First-principles data

1. cubic ZrNb3C4 (#221): DFT (PBEsol) formation energy per atom -0.70 eV per atom
2. orthorhombic Hg3ZnTe4 (#38): BEEF-vdW formation energy per atom -0.13 eV per atom
3. Ni2C (I4/mcm): r2SCAN meta-GGA (remark: without LO-TO splitting) highest Γ-point phonon frequency 437 1/cm
4. tetragonal LaAgSi (#109): DFT (PBEsol) (remark: without LO-TO splitting) highest Γ-point phonon frequency 303 1/cm
5. rhombohedral B2NP (#160): SevenNet-l3i5 (machine-learned potential) (remark: doubtful: it relaxed to a cell whose proportions differ from the given one's by over 8%) B0 273 GPa
6. monoclinic RbTaSCl4 (#5), under biaxial strain of +1% in the (010) plane: r2SCAN meta-GGA static dielectric constant ε0 6.6
7. cubic NaSrP (#216): r2SCAN meta-GGA electron effective mass m* 0.24 m_0
8. tetragonal TaZr3CN3 (#99): PET-OMat-S (machine-learned potential) c44 112.6 GPa, Poisson's ratio from the Hill-averaged bulk and shear moduli 0.262, vL (polycrystal) 7.037 km/s, vt (polycrystal) 3.995 km/s, elastic-constant Debye temperature TD 577.9 K
9. hexagonal diamond Si (#194): PET-OMat-S (machine-learned potential) cell volume per atom 20.4 Å³ per atom [experiment: Si (Fd-3m): volume 20.02 Å³/atom (300 K, diffraction)]
10. tetragonal AuCuIn2Te4 (#121): optB88-vdW formation energy per atom -0.19 eV per atom
11. gamma-InSe (#160), external pressure of 4.5 GPa: rev-vdW-DF2 softest optical mode frequency at q = 0 (negative if unstable) 41.00 1/cm
12. FeSi (Pm-3m), -2% biaxial strain in the (110) plane: r2SCAN meta-GGA mean magnitude of the group velocity on the Fermi surface 1.456 10⁵ m/s, total energy per atom referenced to zero strain 13.12 meV per atom, avg. in-plane stress (+ = tension) -11.02 GPa